{"compound": "Ge₂Sn₄SiC", "space_group": "Amm2, #38", "system": "uniaxial strain ε = +0.8% along [100]", "method": "HSE06", "calculated bandgap [eV]": 0.00}
{"compound": "TaMo", "space_group": "Imma, #74", "method": "PBEsol", "enthalpy of formation [eV/atom]": -0.18}
{"compound": "Ta₃Ni", "space_group": "Pm3̄n, #223", "system": "fixed V₃Ni cell", "method": "LDA", "magnetization M [Bohr magnetons per atom]": 0.00}
{"compound": "NaAgLi₂ZrO₄", "space_group": "Cm, #8", "method": "r2SCAN+D3(BJ)-ATM", "remark": "doubtful", "directionally averaged hole effective mass (harmonic mean) [m0]": 2.865}
{"compound": "ZnMoO₄", "space_group": "P2/c, #13", "system": "under biaxial strain of -3% in the (100) plane", "experiment": "unstrained ZnMoO4 (P-1): volume = 14.27 Å³/atom (diffraction)", "method": "r2SCAN", "mean atomic volume [Å³/atom]": 10.6}
{"compound": "CsMgTlF4", "space_group": "I4mm", "method": "PBEsol", "remark": "doubtful", "m_e* [m0]": 0.61}
{"compound": "Ge₄Se₃S", "space_group": "Pm, #6", "method": "r2SCAN+rVV10", "mean atomic volume [Å³/atom]": 23.0}
{"compound": "Cu₂HgCl₃I", "space_group": "P1, #1", "method": "PBEsol", "calculated bandgap [eV]": 0.36}